Task: estimate the DFT-r2SCAN result for barium titanium selenide (Cmc2₁, orthorhombic).
Answer: formation energy -1.76 eV per atom

Task: estimate the DFT-HSE06 result for B3 calcium monotelluride.
Answer: calculated least direct gap 3.91 eV and calculated band gap with spin-orbit coupling 3.66 eV
Experimentally, CaTe (Fm-3m) has an optical gap of 4.1 eV.

Task: estimate the DFT-r2SCAN result for the (001) surface of Zr2OsPd2Tl2 (I4/mmm).
Answer: surface energy 0.40 J/m²

Task: estimate the DFT-r2SCAN result for Ti₆C₄Sb₃ (P-6m2, hexagonal).
Answer: volume 15.2 Å³ per atom

Q: What does DFT-r2SCAN give for a SrLa₂TaS₆Cl(001) slab (P2₁, monoclinic)?
A: The surface energy is 0.34 J/m².

Task: estimate the the study of doping limits (r2SCAN, against HSE06's band edges) result for germanium(IV) oxide (Pnma, orthorhombic).
Answer: p-type doping limit above the valence-band top 2.01 eV and n-type doping limit below the conduction-band bottom -0.71 eV

Q: What does DFT-PBEsol give for neutral V_O in KSr₃Ir₂Ta₂O₁₂ (P4₂/n, tetragonal)?
A: The change of the net moment by a vacancy is 0.58 μB.

Q: What does the study of a defect (r2SCAN, against HSE06's band edges) give for C_N in BeGeN₂ (Pna2₁, orthorhombic)?
A: The defect's formation energy in mid-gap, under the growth that favours it is 2.31 eV.

Task: estimate the DFT-r2SCAN result for a digallium trisulfide(310) slab (Cmc2₁, orthorhombic).
Answer: surface energy 0.45 J/m²

Q: What does r2SCANh give for Y7Sc4AlN12 (P3m1)?
A: The formation energy is -1.88 eV per atom.

Task: estimate the DFT-r2SCAN result for the (20-1) surface of MnPd15S16 (C2/m).
Answer: work function 5.21 eV

Q: What does DFT-r2SCAN give for Ta₂CSe (P4/nmm, tetragonal)?
A: The volume is 16.0 Å³ per atom.

Task: estimate the r2SCAN+rVV10 result for a NaAc₂O₂(001) slab (I4/mmm, tetragonal).
Answer: surface energy 0.34 J/m²

Task: estimate the DFT-r2SCAN result for a PaVO₅(011) slab (Pbcm, orthorhombic).
Answer: surface energy 0.74 J/m²

Task: estimate the DFT-r2SCAN result for TiMnAs (Pnma).
Answer: shear modulus 83 GPa and Young's modulus 200 GPa

Task: estimate the DFT-r2SCAN result for a SmNi₄Si(110) slab (Cmmm, orthorhombic) (spin-restricted).
Answer: surface energy 1.88 J/m²